Within r2SCAN+rVV10, the (10-1) facet of Pb6La2HfSn2Te13 [P-1] is found to have a surface energy of 0.39 J/m². Within r2SCAN+rVV10, BaY2Sc2Ru2Sn [Cmcm] is found to have a density of 5.92 g/cm³, an energy above competing phases of 48 meV/atom, a cohesive energy of 5.06 eV/atom and a states at Fermi level of 0.49 per eV per atom. Within r2SCAN, the (001) facet of HfTi4N5 [I4/m] is found to have a surface energy of 1.49 J/m². thallium(I) metavanadate [Pbcm] was studied in r2SCAN, where its density equals 6.05 g/cm³, its energy above competing phases equals 2 meV/atom and its cohesive energy equals 5.16 eV/atom. In the lab, TlVO3 (Pbcm) shows a density of 6.09 g/cm³ (290 K). Within r2SCAN+U, Cr3VO6 [R-3] is found to have a volume of 9.8 Å³ per atom. Within r2SCAN+rVV10, Tl4SiCS6 [P-1] is found to have a bulk modulus of 20 GPa. GaAl2As3 [Pbca] was studied in r2SCAN+rVV10, where its shear modulus equals 33 GPa and its Young's modulus equals 85 GPa. Within r2SCAN+rVV10, Ta4HgSe [Pmma] is found to have a formation energy of -0.16 eV per atom. Within r2SCAN+D4, AgRhP2O7 [P2_1/c] is found to have a net magnetic moment of 0.00 μB per atom. LaTiSbO6 [P312] was studied in r2SCAN, where its volume equals 13.6 Å³ per atom. Within r2SCAN+rVV10, BeAl2SiN4 [I-42m] is found to have an elongation of the equilibrium shape of 1.02, a flatness of the equilibrium shape of 1, a share of the equilibrium shape on its main form of face of 64 %, a mean surface energy of the equilibrium shape of 2.81 J/m², a formation energy of a 5 nm particle of -1.301 eV per atom and a sphericity of the equilibrium shape of 0.91. Sc6GeS5 [P6322] was studied in PBEsol, where its bulk modulus equals 103 GPa. Within r2SCAN, tetragonal strontium titanium trioxide [I4/mcm] is found to have a theoretical band gap of 2.31 eV. When SrTiO3 (I4/mcm) is measured, the band gap is 3.22 eV (perovskite, single crystal, 8 K, photoluminescence). A neutral vacant oxygen site in brownmillerite C2A (O-rich limit) was studied in r2SCAN, where its formation energy equals 6.32 eV. Y16Ni15HfO56 [R-3m] was studied in r2SCAN+U, where its volume equals 10.9 Å³ per atom. Within r2SCAN+U, NiZr(BO3)2 [R-3] is found to have a formation energy of -2.73 eV per atom. Within HSE06, Pb12Ti11TcO36 [P4mm] is found to have a theoretical band gap of 2.59 eV. Sn4Nb8W5O39 [P4] was studied in a fit to the RPA's screening (on r2SCAN's bands), where its inverse range of the screening equals 1.29 Å⁻¹. Within r2SCAN, the (010) facet of CsTa2WTeSe3S2 [P1] is found to have an adsorption energy of whole H2 in r2SCAN of -0.07 eV. α-gallium oxide hydroxide was studied in HSE06+D3, where its net magnetic moment equals 0.00 μB per atom. Li4Sr4Ga3AlN8 [P-1] was studied in r2SCAN+U, at the ground state's structure, where its estimated depth of Ce³⁺'s 5d level below the conduction band equals 0.60 eV. SrPb2Hf2S7 [Cmc21] was studied in r2SCANh, where its formation energy equals -1.54 eV per atom. The (001) surface of ZrVSi [P4/nmm] was studied in r2SCAN, where its work function equals 2.82 eV. Cd3BeTe4 [P-43m] was studied in r2SCAN+rVV10, where its elongation of the equilibrium shape equals 1, its flatness of the equilibrium shape equals 1, its share of the equilibrium shape on its main form of face equals 98 %, its mean surface energy of the equilibrium shape equals 0.39 J/m², its formation energy of a 5 nm particle equals -0.373 eV per atom and its sphericity of the equilibrium shape equals 0.91. AgAu2Al3O6 [Cmcm] was studied in the study of doping limits (r2SCAN, against HSE06's band edges), where its n-type doping limit below the conduction-band bottom equals 1.15 eV and its p-type doping limit above the valence-band top equals -1.70 eV. CsScTe2 [I4/mcm] was studied in r2SCAN+rVV10, where its bulk modulus equals 19 GPa. bismuth sesquioxide [P2_12_12] was studied in r2SCANh, where its volume equals 18.0 Å³ per atom. As measured, Bi2O3 (P-421c) has a volume of 16.88 Å³/atom (diffraction). Within r2SCAN, Hf2Ta4Rh5Ir2Sb7 [C2] is found to have a net magnetic moment of 0.00 μB per atom. Within PBEsol, the (101) facet of KPtGa6 [P4/mmm] is found to have a work function of 3.22 eV. Within r2SCAN, Zr2ZnSi2 [Pmmn] is found to have a density of 5.76 g/cm³, an energy above competing phases of 155 meV/atom, a cohesive energy of 5.07 eV/atom and a states at Fermi level of 0.57 per eV per atom. Hf5Re24 [I-43m] was studied in r2SCAN, where its net magnetic moment equals 0.00 μB per atom. NbCoSn [F-43m] was studied in r2SCAN, where its bulk modulus equals 169 GPa.